Crystal, Space group, Case, Functional, Volume per atom [Å³/atom], experiment
4H-silver, -, -, LAK, 19.3, volume = 18.04 Å³/atom (diffraction)
2H-molybdenum ditelluride, "P6₃/mmc, no. 194", -2% uniaxial strain along [11-20], vdW-DF-cx, 25.2, unstrained MoTe2 (P63/mmc): volume = 24.96 Å³/atom (diffraction)